* chalcopyrite CuAlS$_{2}$ (space group I$\bar{4}$2d), +4.5% strain applied along the [100] axis: MACE-MPA-0 (machine-learned potential) atomic volume 19.0 Å³ per atom [experiment: unstrained CuAlS2 (I-42d): volume = 18.57 Å³/atom (diffraction)]
* EuMg$_{2}$Bi$_{2}$ (space group P$\bar{3}$m1), biaxial ε$_{∥}$ = +0.8%, (0001) plane: MACE-MPA-0 (machine-learned potential) atomic volume 31.8 Å³ per atom [experiment: unstrained EuMg2Bi2 (P-3m1): volume = 30.90 Å³/atom (173 K, diffraction)]
* MoSiC2 (space group P63mc), +2% biaxial strain in the (10-10) plane: GGA-PBEsol atomic volume 11.8 Å³ per atom
* BN (space group Fmm2), biaxial ε$_{∥}$ = +1.5%, (010) plane: rev-vdW-DF2 atomic volume 9.2 Å³ per atom [experiment: unstrained BN (F-43m): volume = 5.91 Å³/atom (diffraction)]
* Ni$_{2}$Al (space group P$\bar{3}$m1), biaxial ε$_{∥}$ = +1%, (11$\bar{2}$0) plane: LDA atomic volume 11.0 Å³ per atom
* Al$_{3}$GaAs$_{4}$ (space group P$\bar{4}$3m), biaxial ε$_{∥}$ = -1.5%, (111) plane: MACE-MPA-0 (machine-learned potential) atomic volume 23.0 Å³ per atom
* ZrNb2N3 (space group I4/mmm): GGA-PBE atomic volume 11.3 Å³ per atom
* MnFeNi$_{2}$ (space group I$\bar{4}$m2), -1.5% strain applied along the [100] axis: GGA-PBEsol (remark: not the ground state; doubtful: the cells may be in different spin or electronic states, so their differences needn't come from the stated change) atomic volume 11.1 Å³ per atom
* BaCuHfO$_{4}$ (space group I4mm): PET-OMat-S (machine-learned potential) atomic volume 13.7 Å³ per atom
* HfZn$_{3}$ (space group P6$_{3}$/mmc): GGA-PBE (remark: doubtful: the cell isn't fully relaxed) atomic volume 16.2 Å³ per atom
* stannite-type Cu$_{2}$ZnSnSe$_{4}$, biaxial ε$_{∥}$ = +1.6%, (001) plane: LDA atomic volume 22.3 Å³ per atom [experiment: unstrained Cu2ZnSnSe4 (I-42m): volume = 22.93 Å³/atom (diffraction)]
* K$_{3}$BrI$_{2}$ (space group P$\bar{3}$m1): MACE-MPA-0 (machine-learned potential) atomic volume 43.3 Å³ per atom
* Cu (space group Fm$\bar{3}$m), biaxial ε$_{∥}$ = +1.6%, (001) plane: GGA-PBEsol atomic volume 11.4 Å³ per atom [experiment: unstrained Cu (Fm-3m): volume = 11.81 Å³/atom (diffraction)]
* CaSn (space group Cmcm), -1% strain applied along the [001] axis: WC atomic volume 29.4 Å³ per atom
* HfSi$_{3}$CGe$_{3}$ (space group Pmm2), biaxial ε$_{∥}$ = -2%, (100) plane: GGA-PBEsol atomic volume 18.8 Å³ per atom
* Ba$_{2}$SnTiO$_{6}$ (space group P4/mmm), biaxial ε$_{∥}$ = -0.8%, (001) plane: PET-OMAD-S (machine-learned potential) atomic volume 13.2 Å³ per atom
* Ru$_{4}$HfTiSi$_{4}$ (space group P4/mmm): GGA-PBEsol atomic volume 15.0 Å³ per atom
* Cu$_{2}$CdSnO$_{4}$ (space group I4mm): optB88-vdW atomic volume 12.6 Å³ per atom
* Ge$_{3}$As$_{4}$ (space group P31c): LDA atomic volume 23.5 Å³ per atom
* Ca$_{2}$ZrTiO$_{6}$ (space group P4/mmm): rigid-ion Morse (force field) atomic volume 12.7 Å³ per atom
* wurtzite GaAs (space group P6$_{3}$mc): Tersoff (force field) atomic volume 22.6 Å³ per atom [experiment: GaAs (F-43m): volume = 22.59 Å³/atom (diffraction)]
* rhombohedral KZn₂BO₃Cl₂ (space group R32, no. 155): PET-OMat-S (machine-learned potential) atomic volume 21.6 Å³ per atom
* GaAl$_{3}$S$_{4}$ (space group I$\bar{4}$2m): MACE-MPA-0 (machine-learned potential) atomic volume 21.8 Å³ per atom
* HgAl$_{2}$S$_{4}$ (space group I$\bar{4}$), under 2 GPa pressure: PET-OMAD-S+D3(BJ) (machine-learned potential) atomic volume 20.3 Å³ per atom [experiment: HgAl2S4 (I-4) at ambient pressure: volume = 22.07 Å³/atom (diffraction)]